ordered Cd$_{0.75}$Zn$_{0.25}$Se$_{0.5}$Te$_{0.5}$ (space group Cmm2)
functional: r2SCAN
arithmetic mean of the Voigt and Reuss shear moduli: 16.82 GPa
Hill Young's modulus E$_H$: 45.17 GPa
Poisson's ratio (Hill): 0.343
polycrystalline longitudinal sound velocity: 3.543 km/s
aggregate shear-wave velocity V$_S$: 1.733 km/s
Debye temperature from elastic wave velocities: 186.0 K

Cu
functional: PBE
atomic volume: 12.1 Å³ per atom
measured: volume 11.79 Å³/atom (293 K, diffraction)

Ge2RhVTe6 (space group R3), sheet, 2 layers
functional: PBE+D3(BJ)
nearest-neighbor distance averaged over all atoms: 2.594 Å
separation of the outermost nuclei along the surface normal: 9.924 Å
average interlayer spacing: 6.523 Å

ordered Sn$_{0.5}$Si$_{0.25}$Ge$_{0.25}$O$_2$ (space group P1)
functional: PBEsol
density: 4.457 g/cm3
nearest-neighbor distance averaged over all atoms: 1.785 Å
lattice constant a: 4.151 Å
lattice parameter b: 5.156 Å
unit-cell parameter c: 8.116 Å
Si–neighbour distance averaged over the 4 closest atoms: 1.645 Å

In$_4$As$_3$N (space group P$\bar{4}$3m)
functional: PBE
density: 5.650 g/cm3
nearest-neighbor distance averaged over all atoms: 2.424 Å
lattice constant a: 5.898 Å
N–neighbour distance averaged over the 4 closest atoms: 2.285 Å
As–neighbour distance averaged over the 4 closest atoms: 2.656 Å

Nb2CuAl (space group Pmmm), neutral Nb-on-Cu antisite, 32-atom cell
functional: PBEsol
average nearest-neighbor outward relaxation at the defect site: 0.025 Å
maximum change in position of a host atom: 0.060 Å

SrLaCuO$_4$ (space group I4mm)
functional: r2SCAN
near-Fermi-level density of states (DOS, window half-width ≈ 0.2 eV): 0.236 states/eV per atom

ordered SnS$_{0.75}$Se$_{0.5}$Te$_{0.75}$ (space group Pm), chlorine-for-selenium substitution ($\mathrm{Cl_{Se}}$) (site 1 of 2), substituted fraction x = 1/4
functional: PBE+D3(BJ)
lattice constant a: 6.704 Å
lattice parameter b: 3.898 Å
unit-cell parameter c: 12.27 Å
doped-site bond distance d$_{avg}$, averaged over the 3 nearest neighbours: 2.837 Å
volume change per atom: 0.760 %

K$_2$Na$_2$Pb$_2$PN$_3$ (space group Fmm2)
functional: PBE
E$_{form}$: 0.41 eV per atom

Hf$_2$Pd (space group I4/mmm), neutral antisite palladium on the hafnium sublattice ($\mathrm{Pd_{Hf}}$), supercell size: 27 atoms
functional: r2SCAN
near-Fermi-level density of states (DOS, window half-width ≈ 0.4 eV): 0.702 states/eV per atom

ordered InP$_{0.75}$As$_{0.25}$ (space group Amm2), neutral vacant arsenic site ($\mathrm{Va_{As}}$), 32-atom cell, chemical potentials of the pure elements
functional: PBEsol
ΔE$_f$: 2.39 eV

SnBiSbTe$_4$ (space group R3m)
functional: rev-vdW-DF2
lattice constant a: 4.406 Å
unit-cell parameter c: 41.67 Å
density: 6.827 g/cm3
nearest-neighbor distance averaged over all atoms: 3.104 Å
average interlayer spacing: 13.89 Å

ordered Mg$_{0.5}$Zn$_{0.5}$S$_{0.75}$Se$_{0.25}$ (space group P3m1), (11$\bar{2}$0) slab, d$_{slab}$ = 9.8 Å
functional: revPBE
ionization potential: 5.84 eV

α-quartz GeO$_2$, (0001) slab, d$_{slab}$ = 7.6 Å
functional: RPBE
calculated band gap: 2.96 eV
measured: bulk GeO2 (hexagonal, quartz type, P3121): band gap 6.6 eV

Hf2SnGeO8 (space group Immm)
functional: MACE-MPA-0 (machine-learned potential)
E$_{form}$: -2.71 eV per atom

SnF$_2$ (space group Fm$\bar{3}$m), (111) slab, d$_{slab}$ = 13.4 Å
functional: HSE06@PBE
calculated band gap: 4.56 eV

ordered InP$_{0.6}$Sb$_{0.4}$ (space group Imm2), (100) slab, d$_{slab}$ = 6.5 Å
functional: r2SCAN
ionization potential: 5.19 eV

Ti$_3$NbAl$_2$C$_2$ (space group P3m1), neutral vacant titanium site ($\mathrm{Va_{Ti}}$) (site 2 of 3), 32-atom cell, chemical potentials of the pure elements
functional: PET-OMat-S (machine-learned potential)
ΔE$_f$: 5.10 eV

Ga$_2$AlSb$_3$ (space group C222$_1$)
functional: SevenNet-0+D3(BJ) (machine-learned potential)
E$_{form}$: -0.09 eV per atom

Pt$_3$Zn, thin film exposing the (111) face, thickness t ≈ 9 Å
functional: WC
calculated band gap: 0.00 eV

Cu$_2$CdSiSe$_4$ (space group I$\bar{4}$)
functional: LDA
calculated largest spacing between adjacent energy levels near the Fermi level: 0.557 eV
calculated gap between the highest occupied and lowest unoccupied levels: 0.557 eV

RbZrFeAs$_2$ (space group I$\bar{4}$m2)
functional: WC
near-Fermi-level density of states (DOS, window half-width ≈ 0.2 eV): 0.489 states/eV per atom
spin polarization ratio near the Fermi energy: -99.09 %
maximum local spin moment: 2.952 μB

GaN, (11$\bar{2}$0) slab, d$_{slab}$ = 4.8 Å
functional: PBE0@PBE
calculated direct band gap: 3.280 eV
measured: bulk GaN (2H, P63mc): band gap 3.39 eV (direct)

RhNi2Al3 (space group C2/m), (001) surface, 6.2 Å film
functional: PBEsol
work function: 4.88 eV

ordered CdS$_{0.5}$Se$_{0.5}$ (space group P3m1), gallium-for-cadmium substitution ($\mathrm{Ga_{Cd}}$) (next to 4 S), 6.25% Ga doping
functional: PBEsol
calculated largest spacing between adjacent energy levels near the Fermi level: 0.366 eV
calculated gap between the highest occupied and lowest unoccupied levels: 0.000 eV

ordered In$_{0.5}$Ga$_{1.5}$O$_3$ (space group Cm)
functional: MACE-MPA-0 (machine-learned potential)
atomic volume: 11.9 Å³ per atom

ordered Sc$_{0.75}$Al$_{0.25}$N (space group Cmmm), neutral vacant nitrogen site ($\mathrm{Va_{N}}$) (next to 1 Al and 5 Sc), supercell size: 32 atoms
functional: LDA
calculated largest spacing between adjacent energy levels near the Fermi level: 0.295 eV
calculated gap between the highest occupied and lowest unoccupied levels: 0.000 eV

Ru
functional: PBE
atomic volume: 13.7 Å³ per atom
measured: volume 13.57 Å³/atom (diffraction)

SnSi4C5 (space group R3m), neutral Sn vacancy, 40-atom cell, from the pure elements
functional: vdW-DF2
remark: doubtful: it includes the strain energy of another functional's geometry
ΔE$_f$: 1.42 eV

TiVN$_2$ (space group P4/mmm), (110) slab, d$_{slab}$ = 6.2 Å
functional: LDA
magnetic moment per atom: 0.12 Bohr magnetons per atom

FeNiB (space group Ima2), neutral antisite boron on the nickel sublattice ($\mathrm{B_{Ni}}$), supercell size: 24 atoms
functional: PBEsol
average nearest-neighbor outward relaxation at the defect site: -0.031 Å
maximum change in position of a host atom: 0.221 Å

ordered Zn$_{0.5}$Cd$_{0.5}$O (space group P$\bar{4}$m2)
functional: MACE-MPA-0+D3(BJ) (machine-learned potential)
highest Gamma-point phonon wavenumber of the calculated cell: 489.2 1/cm
ΔH$_{mix}$ relative to ZnO (F$\bar{4}$3m) and CdO (F$\bar{4}$3m): 14.77 meV/atom